cubic KF (potassium fluoride) [Fm-3m]
functional: revPBE+D3
TO phonon at Γ: 174 cm⁻¹
experiment: zone-centre TO phonon = 189.7 cm⁻¹ (300 K)

rhombohedral S [R-3]
functional: HSEsol
calculated least direct gap: 3.33 eV

stibnite Sb2S3
functional: BLYP
remark: it relaxed far from the starting structure
lattice constant a: 14.293 Å
lattice constant b: 3.951 Å
lattice constant c: 11.759 Å
experiment: a = 11.311, b = 3.839, c = 11.223 Å (diffraction, on the paper's own axes)

InTe-II
functional: DFT (PBEsol)
volume: 29 Å³/atom
experiment: volume = 29.22 Å³/atom (diffraction)

antifluorite Mg2Sn [Fm-3m]
functional: MS2
volume: 26 Å³/atom
experiment: volume = 25.80 Å³/atom (diffraction)

C14 ScMn2 [P63/mmc]
functional: PBE+D3
formation energy: -0.2 eV/atom

orthorhombic CoFe2O4 (cobalt iron oxide) [Imma]
functional: PBE0
bulk modulus: 196 GPa
experiment: CoFe2O4 (inverse spinel, Fd-3m): bulk modulus = 179.4 GPa (298 K, reciprocal of compressibility)

orthorhombic BaBr2 [Pnma]
functional: DFT (r2SCAN)
formation energy: -2.5 eV/atom
experiment: formation enthalpy = -180.38 kcal/mol (298 K)

tetragonal UB4 (uranium boride) [P4/mbm]
functional: PBE0
volume: 10 Å³/atom
experiment: volume = 9.97 Å³/atom (diffraction)

orthorhombic perovskite NdScO3
functional: B3LYP
remark: 4f levels left out
calculated least direct gap: 6.37 eV
experiment: NdScO3 (Pnma): optical gap = 5.52 eV (extrapolated as a direct edge, at an unstated temperature, by spectroscopic ellipsometry, on a film)

rhombohedral intermetallic YFe3 [R-3m]
functional: PET-OMATPES (a learned potential that was trained on r2SCAN), at its own relaxed structure and not DFT's
formation energy: 0.0 eV/atom

orthorhombic CrCl2 (chromium chloride) [Pnnm]
functional: BEEF-vdW, with its ensemble's spread
formation energy: -1.2 eV/atom
experiment: formation enthalpy = -97.3 kcal/mol (298 K)

3R-ZrCl2 [R3m]
functional: optB86b-vdW
formation energy: -1.9 eV/atom
experiment: ZrCl2 (phase not stated): formation enthalpy = -502 kJ/mol (298.15 K)

orthorhombic Ba2GdInTe5 (barium gadolinium indium telluride) [Cmc2_1]
functional: AM05
lattice constant a: 4.543 Å
lattice constant b: 20.277 Å
lattice constant c: 14.009 Å
experiment: a = 4.501, b = 20.064, c = 14.078 Å (153 K, diffraction, on the paper's own axes)

rhombohedral Rh2O3 (rhodium oxide) [R-3c], geometry: r2SCAN
functional: r2SCAN+DMFT at 600 K, paramagnetic
calculated band gap: 2.2 eV
experiment: band gap = 1.4 eV (I)

orthorhombic Cs2HgSn3Se8 (cesium mercury tin selenide) [P2_12_12_1]
functional: PBE0
volume: 37 Å³/atom
experiment: volume = 33.20 Å³/atom (293 K, diffraction)